Computed values

[r²SCAN] Rh3ZnAl2 in P-3m1: atomic volume = 13.2 Å3/atom
[r²SCAN+U] cubic perovskite caesium manganese fluoride: atomic volume = 16.3 Å3/atom
[r²SCAN+U] CsFePdF6 in Imma: atomic volume = 16.8 Å3/atom
[r²SCAN+rVV10] LiH6AsO6 in P31c: atomic volume = 7.1 Å3/atom
[r²SCAN+rVV10] Cs2Tl3I7 in P4/mmm: atomic volume = 42.9 Å3/atom
[r²SCAN+D3] bismuth tellurium iodide in Pnma: atomic volume = 37.3 Å3/atom
[r²SCAN+U+rVV10] BeMnCl4 in I-4: atomic volume = 23.5 Å3/atom
[r²SCAN+U] MgVP2O7 in C2: atomic volume = 10.9 Å3/atom
[r²SCAN] rock-salt strontium monoselenide in Fm-3m: atomic volume = 30.9 Å3/atom; vs experiment: volume 30.23 Å³/atom (diffraction)
[r²SCAN] Li2Th2CAs2 in R-3m: atomic volume = 21.0 Å3/atom
[r²SCAN] NaClF2 in C2/m: atomic volume = 16.1 Å3/atom
[r²SCAN+U] nickel(II) chromate in Cmcm: atomic volume = 11.6 Å3/atom; vs experiment: volume 11.51 Å³/atom (diffraction)
[r²SCAN+rVV10] Tl2CuRhBr6 in I4/m, no spin: atomic volume = 26.3 Å3/atom
[r²SCAN] Li2Ga3 in I41/amd: atomic volume = 16.5 Å3/atom
[r²SCAN+rVV10] WOsSi in F-43m: atomic volume = 16.5 Å3/atom
[r²SCAN] lithium tetrathiophosphate in P-43m: atomic volume = 19.6 Å3/atom
[r²SCAN+rVV10] TmAgP2Se6 in P-31c: atomic volume = 25.1 Å3/atom
[r²SCAN] Li2B2O3F2 in I-4: atomic volume = 8.2 Å3/atom
[r²SCAN] Ta4Be2C3N3 in R-3m: atomic volume = 10.2 Å3/atom
[r²SCAN] Sc2Co3Si5 in C2/c: atomic volume = 13.6 Å3/atom
[r²SCAN] EuSnF6 in Fm-3m: atomic volume = 21.0 Å3/atom
[GGA-PBE] dysprosium aluminoborate in R32: atomic volume = 9.2 Å3/atom; vs experiment: volume 9.02 Å³/atom (100 K, diffraction)
[r²SCAN+rVV10] Bi2TiO5 in I4mm: atomic volume = 16.8 Å3/atom
[r²SCAN+U] Cs3NiO2(O2)2 in C2/c: atomic volume = 23.0 Å3/atom